Computed values

- trigonal ZrTa2Rh9 [#164]: r2SCAN+SOC theoretical band gap 0.00 eV
- tetragonal AuZn [#129], fixed AuAl cell: HSE theoretical band gap 0.00 eV; vs experimental value: unstrained AuZn (CsCl type, Pm-3m): band gap = 0 eV (a metal, no gap)
- BaAgZn2Ga [Imm2], at 2 GPa: HSE theoretical band gap 0.00 eV
- hexagonal Ta3Sn2PbSe6 [#189]: HSE theoretical band gap 0.00 eV
- orthorhombic V2Ni [#69]: HSE theoretical band gap 0.00 eV
- monoclinic Zr3S5Se [#8]: HSEsol theoretical band gap 1.44 eV
- Pd5Ag [P4/mmm]: HSE12s theoretical band gap 0.00 eV
- rhombohedral Zn2Si [#166]: HISS theoretical band gap 0.00 eV
- tetragonal FeCoPd2P2 [#115]: LDA (VWN) theoretical band gap 0.00 eV
- tetragonal GaBAs2 [#115], at 6 GPa: HSE theoretical band gap 1.09 eV
- tetragonal Cs2SbOF5 [#107]: evGW0@r2SCAN theoretical band gap 7.24 eV
- tetragonal Hf2RhCu [#123]: r²SCAN theoretical band gap 0.00 eV
- rhombohedral Al2B3N5 [#160], at 10 GPa: SCAN0 theoretical band gap 5.11 eV
- Sr2Ca2P2S [I4/mmm]: r²SCAN theoretical band gap 1.27 eV
- β-GaSe [#194], uniaxial ε_[1-100] = +1.5%, ε_⊥ = 0: rVV10 theoretical band gap 0.24 eV; vs experimental value: unstrained GaSe (P63/mmc): band gap = 2.0 eV
- Cu3AsS4 [Pmn21]: rev-vdW-DF2 theoretical band gap 0.00 eV; vs experimental value: band gap = 1.24 eV
- tetragonal Ba3PtO4 [#139], +1% (001) biaxial strain: DD-r2SCANH theoretical band gap 3.73 eV
- tetragonal ordered K0.5Na0.5MgBi [#99]: B3LYP theoretical band gap 1.09 eV
- dreyerite (BiVO4): WC theoretical band gap 2.63 eV
- hexagonal CaSe [#194]: HSE theoretical band gap 3.43 eV; vs experimental value: CaSe (phase not stated): band gap = 3.85 eV (2 K, indirect, X-Γ)
- orthorhombic Mg2SiO4 [#36], -1.2% (001) biaxial strain: GGA-PBEsol theoretical band gap 4.84 eV; vs experimental value: unstrained Mg2SiO4 (forsterite, Pnma): band gap = 7.8 eV
- tetragonal ordered In0.75Al0.25As [#115]: B1WC theoretical band gap 0.93 eV
- tetragonal ordered Cs0.5Rb0.5SrBi [#99]: vdW-DF3-opt1 theoretical band gap 0.73 eV
- tetragonal RhSn2 [#140], +3% (110) biaxial strain: LDA theoretical band gap 0.00 eV; vs experimental value: unstrained RhSn2 (C16, I4/mcm): band gap = 0 eV (a metal, no gap)
- tetragonal ordered Rb0.5Na0.5AlSi [#99]: HSE12s theoretical band gap 0.00 eV
- orthorhombic ordered Cs0.2K0.8Cl [#71], fixed CsRb4Cl5 cell: DD-RSH-CAM+SOC theoretical band gap 8.59 eV
- triclinic BeCu2SnSeS3 [#1], at 10 GPa: r²SCAN theoretical band gap 1.07 eV
- In4PAsSb2 [Pmm2]: r2SCANh theoretical band gap 0.48 eV
- trigonal Zr3C2 [#164], +1.5% (11-20) biaxial strain: HSE theoretical band gap 0.00 eV
- KTl2InBr4 [P2/m], -2.4% biaxial strain in the (100) plane: GGA-PBEsol theoretical band gap 1.38 eV
- orthorhombic InPS3 [#71]: MS2 theoretical band gap 1.79 eV
- monoclinic CoSi [#14]: HSE theoretical band gap 0.00 eV